Computed values

WCo6Al5 (Cmmm), no spin / PBEsol / volume: 11.6 Å³/atom
zinc-blende GaN (F-43m), +1.6% uniaxial strain along [110], other dimensions held / GFN1-xTB (tight binding) / energy relative to the unstrained cell: 1.817 meV/atom / uniaxial stress, positive in tension: 2.747 GPa
Ni2 Ta1 W5 (#115) / HSE06 / volume: 14.8 Å³/atom
BiSnPS6 (R3), +3% biaxial strain in the (0001) plane / r²SCAN+D3(BJ) / energy relative to the unstrained cell: 14.59 meV/atom / mean in-plane stress, positive in tension: 3.523 GPa
Fe1 La1 Si1 (#129), -1.5% (100) biaxial strain / r2SCAN / density of states within about 0.2 eV of the Fermi level: 0.898 states/eV per atom / energy relative to the unstrained cell: 3.391 meV/atom / mean in-plane stress, positive in tension: -1.908 GPa
HfTi2Ta2N5 (R-3m) / PET-OMat-S (machine-learned potential) / energy of formation: -1.45 eV/atom
Hf1 O8 Ti1 Zr2 (#5) / DD-r²SCANH / calculated smallest direct gap: 5.494 eV
Al1 B2 N2 P1 (#156) / ωB97X / calculated band gap: 5.69 eV
Cu2 Pd4 Si1 Y1 (#166) / r2SCAN / density: 9.133 g/cm³ / mean distance to the nearest neighbour: 2.524 Å / lattice constant a: 4.377 Å / lattice constant c: 22.02 Å / mean distance from the Si site to its 8 nearest neighbours: 2.551 Å
Br1 Cs1 Ge1 O6 (#149) / PBEsol / static permittivity: 8.6
B1 Co1 Mg1 Ni2 (#123) / HSE06 / density of states within about 0.2 eV of the Fermi level: 0.141 states/eV per atom / shear modulus (Hill average): 86.69 GPa / Young's modulus (Hill average): 222.9 GPa / elastic constant C11: 368.1 GPa / elastic constant C12: 63.30 GPa / elastic constant C13: 77.73 GPa
Hf2PtGe (P21/m) / r2SCAN / density: 13.72 g/cm³ / mean distance to the nearest neighbour: 2.666 Å / lattice constant a: 5.406 Å / lattice constant b: 3.846 Å / lattice constant c: 7.713 Å / β of the conventional cell: 109.4 °
Fe3 Hf1 P2 Ti1 (#160) / LDA (VWN) / hole mass (harmonic mean over directions): 0.528 m_e
orthorhombic YAlO$_{3}$, +1% (001) biaxial strain / HSE06 / lattice constant a: 5.382 Å / lattice constant b: 7.433 Å / lattice constant c: 5.130 Å / density: 5.305 g/cm³ / mean distance to the nearest neighbour: 1.976 Å / shortest distance from Al to its first shell of neighbours: 1.907 Å; vs measured: YAlO3 (Pnma): a = 5.329, b = 7.37, c = 5.178 Å (single crystal, single-crystal X-ray diffraction, on the paper's own axes); unstrained YAlO3 (perovskite, Pnma): density = 5.37 g/cm³ (single crystal)
Li1 Na1 Te2 Zn1 (#119) / PBEsol / calculated band gap: 1.14 eV
Ag2HgSiS4 (Pmn21), -4.5% biaxial strain in the (001) plane / PBE0 / onset of strong absorption (10 per μm): 3.547 eV / reflectance at 589 nm: 18.82 % / refractive index at 589 nm: 2.532 / extinction coefficient at 589 nm: 0.000 / refractive index at 193 nm: 2.721 / extinction coefficient at 193 nm: 1.412
Cs2 K2 P1 Sb3 Zn4 (#8), uniaxially strained by +0.8% along [001] / SevenNet-0+D3(BJ) (machine-learned potential) / energy relative to the unstrained cell: 0.251 meV/atom / uniaxial stress, positive in tension: 0.328 GPa
In1 Te1, 2D sheet / PBEsol / calculated band gap: 1.67 eV
In1 Mn1 Pt6 (#123) / PBEsol+DMFT / largest lasting moment of a d shell in the paramagnet: 3.942 μB / largest instantaneous moment of a d shell: 4.047 μB
Br5 Cs2 Hf1 I1 (#107), +1% (110) biaxial strain / LAK (remark: doubtful) / mean electron mass: 1.61 m_e
Bi1 Ca1 Cs1 (#129), P = 3 GPa / SevenNet-l3i5 (machine-learned potential) / shear modulus (Hill average): 5.29 GPa / Young's modulus (Hill average): 14.90 GPa / elastic constant C11: 31.55 GPa / elastic constant C12: 25.04 GPa / elastic constant C13: 22.84 GPa / elastic constant C33: 37.27 GPa
N3 Nb1 Ta1 Ti1 (#156), P = 3 GPa / r2SCAN / density of states within about 0.2 eV of the Fermi level: 0.424 states/eV per atom
wurtzite BeO (P63mc), -2.4% uniaxial strain along [1-100] / r2SCAN / volume: 6.8 Å³/atom; vs measured: unstrained BeO (P63mc): volume = 6.90 Å³/atom (diffraction)
Cd1 Ir2 Nd1 (#51) / r2SCAN / energy of formation: -0.41 eV/atom
Ag6 Al1 Cd1 (#123) / HSE06 (remark: doubtful: the cells may differ in a second way, such as a distortion that only some of them made, so their differences needn't come from the stated change) / density of states within about 0.2 eV of the Fermi level: 0.265 states/eV per atom
Hf1 O5 Se1 Zr1 (#6), uniaxially strained by -1.5% along [010] / HSE06+D3 / calculated smallest direct gap: 1.788 eV / energy relative to the unstrained cell: 2.928 meV/atom / uniaxial stress, positive in tension: -4.604 GPa
Ga3 Mn2 Ni1 (#123) / PBEsol+SOC / net moment: 0.74 μB/atom
Fr1 Mn1 P1 (#129) / SCAN0 / net moment: 0.00 μB/atom
In2 O7 Si2 (#227), +1% (001) biaxial strain / revM06 / calculated band gap: 5.74 eV
CsSrCO3F (P-6m2) / PET-OMat-S (machine-learned potential) / volume: 18.2 Å³/atom
21R-SiC (#160), sheared by +2.25% between the [1$\bar{1}$00] and [0001] axes / PBEsol / mean electron mass: 0.45 m_e; vs measured: unstrained SiC (alpha, wurtzite, P63mc): electron mass = 0.6 m_e (300 K)
Pt2CoNiAl6 (Pm), +4.5% biaxial strain in the (001) plane / PBEsol / volume: 15.5 Å³/atom